{"formula": "PbBi2S4", "sg": "Pnma", "xc": "optB88-vdW", "lattice parameter along the a axis [Å]": 11.842, "cell length b [Å]": 4.114, "unit-cell parameter c [Å]": 14.677, "experimental value": "a = 11.742, b = 4.081, c = 14.522 Å (diffraction, on the paper's own axes)"}
{"formula": "Ba2YInTe5", "sg": "Cmc2_1", "xc": "GGA-PBEsol", "lattice parameter along the a axis [Å]": 4.515, "cell length b [Å]": 20.017, "unit-cell parameter c [Å]": 13.921, "experimental value": "a = 4.514, b = 20.087, c = 14.093 Å (153 K, diffraction, on the paper's own axes)"}
{"formula": "FeB-type LaSi", "sg": "Pnma", "xc": "SCAN", "lattice parameter along the a axis [Å]": 8.463, "cell length b [Å]": 3.999, "unit-cell parameter c [Å]": 6.063, "experimental value": "a = 8.392, b = 3.999, c = 6.062 Å (X-ray diffraction, on the paper's own axes)"}
{"formula": "tetragonal BaC2", "sg": "I4/mmm", "xc": "AM05", "lattice parameter along the a axis [Å]": 4.345, "unit-cell parameter c [Å]": 7.197, "experimental value": "a = 4.4, c = 7.06 Å (C11 type)"}
{"formula": "tetragonal LaOCl", "sg": "P4/nmm", "xc": "GGA-PBEsol", "lattice parameter along the a axis [Å]": 4.072, "unit-cell parameter c [Å]": 6.844, "experimental value": "a = 4.119, c = 6.883 Å (298 K)"}
{"formula": "dhcp La", "sg": "P63/mmc", "xc": "MS2", "lattice parameter along the a axis [Å]": 3.722, "unit-cell parameter c [Å]": 11.895, "experimental value": "a = 3.75 Å (hcp, 298 K)"}
{"formula": "Os2Si3", "sg": "Pbcn", "xc": "HSEsol", "lattice parameter along the a axis [Å]": 11.072, "cell length b [Å]": 8.901, "unit-cell parameter c [Å]": 5.542, "experimental value": "a = 11.094, b = 8.927, c = 5.551 Å (diffraction, on the paper's own axes)"}
{"formula": "cubic KMnF3", "xc": "PBE+D3", "lattice parameter along the a axis [Å]": 4.225, "experimental value": "a = 4.19 Å (perovskite, 298 K, cubic or pseudocubic cell)"}